Computed values

| Compound | Space group | System | Functional | Remark | Result | experiment |
|---|---|---|---|---|---|---|
| iridium(IV) sulfide (IrS2) | No. 62 | - | HSE | - | formation energy from the elements -0.56 eV per atom | formation enthalpy -138 kJ/mol |
| rocksalt europium(II) telluride | No. 225 | - | vdW-DF-cx | the same as its TO mode, since it is a metal in this method | LO phonon frequency at Γ 123 cm^-1 | EuTe (phase not stated): zone-centre LO phonon 145 cm⁻¹ (1.8 K, resonant Raman scattering) |
| chalcopyrite silver indium diselenide | - | - | BLYP | - | volume per atom 30.9 Å^3/atom | volume 27.00 Å³/atom (diffraction) |
| tetragonal CsPb2Br5 | I4/mcm | - | revTPSS | - | G_iso 8.40 GPa; Young's modulus (isotropic average) 20.7 GPa; polycrystalline Poisson's ratio ν 0.233; elastic stiffness coefficient c11 32.3 GPa; elastic stiffness coefficient c12 16.3 GPa; elastic stiffness coefficient c13 6.4 GPa | - |
| Tl2TeBr6 | No. 128 | - | r2SCAN+D3 | D3 may have made this false | a 7.518 Å; length of lattice vector c 10.882 Å | a = 7.468, c = 10.682 Å (diffraction) |
| reedmergnerite (NaSi3BO8) | - | - | DFT-LDA | - | incompressibility 76 GPa | bulk modulus 68.7 GPa (triclinic feldspar, B ordered in T1o, high-pressure powder X-ray diffraction) |
| rocksalt rubidium iodide | - | - | revTPSS | - | Γ-point TO mode frequency 66.0 cm^-1 | zone-centre TO phonon 75.9 cm⁻¹ (NaCl structure, hyper-Raman) |
| zinc disulfide (ZnS2) | No. 205 | at the r²SCAN equilibrium geometry | CAM-B3LYP | - | computed band gap 5.36 eV | band gap 2.7 eV |
| α-vanadia | - | - | GGA-PBEsol | - | formation energy from the elements -2.32 eV per atom | formation enthalpy -1551.3 kJ/mol, or -2.2969 eV/atom (298 K) |
| rocksalt yttrium mononitride | - | - | HSE06+D3 | - | computed min. direct gap 1.45 eV | smallest direct gap 1.45 eV (powder, optical absorption edge) |
| CaGa2O4 | Pna21 | - | r2SCAN0 | - | computed min. direct gap 6.09 eV | - |
| NaCrSi2O6 | C2/c | - | PBE+U | - | a 9.718 Å; unit cell dimension b 8.818 Å; length of lattice vector c 5.342 Å; crystallographic angle β 107.77 degrees | a = 9.567, b = 8.695, c = 5.263 Å (10 K, neutron powder diffraction, on the paper's own axes) |